[rVV10] Zr2Al3Ni (R-3m): atomic volume = 16.8 Å³/atom
[PBEsol] Mg2Mn2S3Te (Cm), moments aligned ↑↑↓: net magnetization = 0.42 Bohr magnetons per atom
[PBEsol] Ir3Cu7 (Cm): atomic volume = 12.3 Å³/atom
[r2SCAN] Sn4Ge10SiC (P1): calculated bandgap = 0.00 eV
[HSE06] MgC2 (C2/m): avg. NN distance at the Mg site (9 neighbors) = 2.473 angstrom
[r2SCAN] ScSb (P63/mmc), started as wurtzite: calculated density = 4.410 g/cm³, ⟨dNN⟩ = 2.887 angstrom, length of lattice vector a = 5.001 angstrom, c = 5.796 angstrom, minimum distance from Sc to any other atom = 2.887 angstrom
[LDA] AgAuB2S4 (I-4): calculated smallest valence-to-conduction band gap at the same k-point = 1.899 eV
[LDA+SOC] MnAu2Ga (Fm-3m): net magnetization = 0.96 Bohr magnetons per atom
[PBEsol] ZrS2, atomically thin sheet, using the SnS2 cell parameters: hole conductivity effective mass (directional harmonic mean) = 0.246 m₀
[HSEsol] UNiGa5 (P4/mmm) (remark: not the ground state): calculated bandgap = 0.00 eV; vs measured: band gap = 0 eV (a metal, no gap)
[HSE06] La2FeGe4 (Amm2) (remark: doubtful): formation energy = -0.63 eV per atom
[r2SCAN] In2AsPS6 (Pmmn) (remark: doubtful): hole conductivity effective mass (directional harmonic mean) = 0.792 m₀